DFT results

1. hexagonal Sc4NiAu3Pb4 in P63mc: r2SCAN computed band gap 0.00 eV
2. trigonal TlZn3RhSe5 in P3m1: HSE06 computed band gap 1.59 eV
3. Tl4SrTe3 in I4/mcm: r2SCAN+rVV10 computed band gap 0.54 eV
4. rocksalt InN in Fm-3m: HSE06 computed band gap 1.04 eV; vs expt.: InN (phase not stated): band gap = 0.7 eV (approximate, revised value)
5. tetragonal GaGe2Bi in I-42d: HSE06 computed band gap 0.00 eV
6. Sc3InO6 in Ia-3: HSE06 computed band gap 4.67 eV
7. Si3C2N6 in R-3c: HSE06 computed band gap 2.99 eV
8. tetragonal RbIn9As8Te2 in I-4m2: HSE06 computed band gap 0.54 eV
9. monoclinic Mg3CdIn8S16 in P2/m: an optimally tuned hybrid with spin-orbit coupling computed band gap 2.10 eV
10. cubic MgZn3S4 in P-43m: HSE06 computed band gap 3.58 eV; vs expt.: Zn0.75Mg0.25S (alloy, P63mc): band gap = 3.95 eV (film, 300 K, optical transmission)
11. RbSr3Cu11AuO16 in Imm2: HSE06 computed band gap 1.45 eV
12. monoclinic V2O5 in C2/m: HSE06 computed band gap 3.19 eV; vs expt.: V2O5 (Pmmn): optical gap = 2.31 eV (powder, diffuse reflectance)